Calculated properties

Ca2O6ScTa [P21/c] / r2SCAN / net moment 0.00 μB/atom
(111)-oriented BrCl7IrPt surface [C222] / r²SCAN+rVV10 (remark: may be polar) / surface energy 0.30 J/m2
half-Heusler NiSbZn / PBE / density 7.73 g/cm³ / energy above competing phases -19 meV/atom / cohesive energy 3.08 eV/atom / states at Fermi level 0.40 per eV per atom
WMo7N12 [Cm], (13-1) surface / r2SCAN / surface energy 2.69 J/m2
Pd3Cu/Rh/Pt(111) at +1.5% strain / VASP (RPBE) / d-band centre -1.72 eV
Pd2RbS2 [I4/mmm] / r2SCAN / net moment 0.00 μB/atom
ordered Li2Hg0.25Cd0.75Cl4 [C2/m] / r²SCAN+rVV10 / density 3.10 g/cm³ / cohesive energy 3.11 eV/atom
MoS2 incorporating 10% WS2 and 10^20.6 tantalum atoms per cm³, grown at 1100 °C with anion share 0.7 under a hydrogen pressure of 10^−2 bar and subsequently heat-treated at 500 °C / VASP (PBEsol with hybrid band edges) (remark: hydrogen from H2 or its compound with the anion, whichever gives it the lower chemical potential; in holes, at the solubility limit) / log10 of the doping limit per cm³ 20.59
(201)-oriented L10 PdZn surface [P4/mmm] / r2SCAN / surface energy 1.56 J/m2
AlBa2Po5Y [Cmc21] / HSE06 / theoretical least direct gap 1.14 eV
AsCaRb [P4/nmm] / r2SCAN / volume 35.0 Å³/atom
CuKSc2Te4 [R3m] / r²SCAN+rVV10 / energy of formation -1.19 eV/atom
30 µm of 3C-BN, doped to 2e15 cm⁻³ / PBE bands corrected to HSE06 with PBE electron-phonon scattering, in an energy-diffusion equation / field at which electrons ionise 10⁴ times per cm 7.37 MV/cm
CoS4Ta [P21/m] / r²SCAN+rVV10 / volume 18.3 Å³/atom
InMgY [P-62m] / PBE / volume 25.6 Å³/atom
+0.5%-strained Pd/Pt(111) at 240 °C / RPBE / lowest exchange energy with the second layer -0.04 eV / CO adsorption energy -1.54 eV
Ag on Ag(100), at 345 K and 100 ML/s / PBE barriers and bonds in kinetic Monte Carlo / log10 of the islands per cm² 12.95 / seed left bare at 1 ML 9.58 %
Ge in Si(001) under +3% strain exposed to Sb at Δμ_Sb = −0.2 eV / our DFT code (LDA) / surface energy 0.621 J/m² / clearing potential -0.957 eV / mean surface stress 0.354 N/m / distance to a phase boundary 0.72 eV / segregation energy -0.0585 eV
NiO4Pd [P21/c] / HSE06 / theoretical band gap 1.73 eV
BaBr2O3 [R3m] / evGW0 / theoretical band gap 6.69 eV
GaAs (gallium arsenide) / r²SCAN+rVV10 / density 5.34 g/cm³ / energy above competing phases -441 meV/atom / cohesive energy 3.49 eV/atom; vs experiment: density 5.32 g/cm³ (cubic, 298 K), cohesive energy 146 kcal/mol (ZnS type, atomization enthalpy at 298 K, thermochemical cycle)
CeH2O6P2 [P-3m1] / r²SCAN+rVV10 / volume 13.5 Å³/atom; vs experiment: volume 14.28 Å³/atom (293 K, diffraction)
(10-12)-oriented CuGeTm surface [P63mc] / r2SCAN (remark: on the Cu side of (10−12), nearest to Cu) / energy of CH4's fragments side by side in r2SCAN -0.36 eV
rock salt lanthanum phosphide [Fm-3m] / PBE / net moment 0.00 μB/atom